* cubic cesium rubidium silver fluoride Cs<sub>2</sub>RbAgF<sub>6</sub> (Fm-3m): r²SCAN volume 21 Å³ per atom
* triclinic ordered Si<sub>2.75</sub>Ge<sub>0.25</sub>N<sub>4</sub> (P1), -1% axial strain in the [001] direction: SevenNet-l3i5+D3(BJ) (machine-learned potential) volume 11 Å³ per atom
* rhombohedral ordered CdS<sub>0.5</sub>Se<sub>0.5</sub> (R-3m): GGA-PBE volume 22 Å³ per atom
* rhombohedral Cd<sub>2</sub>S<sub>3</sub>Se<sub>2</sub>Zn<sub>3</sub> (R3m): Stillinger-Weber (force field) volume 23 Å³ per atom
* monoclinic zirconium titanium molybdenum nitride ZrTi<sub>2</sub>Mo<sub>2</sub>N<sub>5</sub> (C2/m), (001) plane strained biaxially by -2%: PET-OMat-S (machine-learned potential) volume 10 Å³ per atom
* tetragonal indium sodium oxide InNaO (P4/mmm): GGA-PBEsol volume 17 Å³ per atom
* AuCu3-type Bi<sub>3</sub>La: PET-OMat-S (machine-learned potential) volume 32 Å³ per atom
* cubic strontium titanium trioxide (Pm-3m), under 1.5 GPa: GGA-PBEsol volume 12 Å³ per atom; vs experiment: SrTiO3 (Pm-3m) at ambient pressure: volume = 11.91 Å³/atom (diffraction)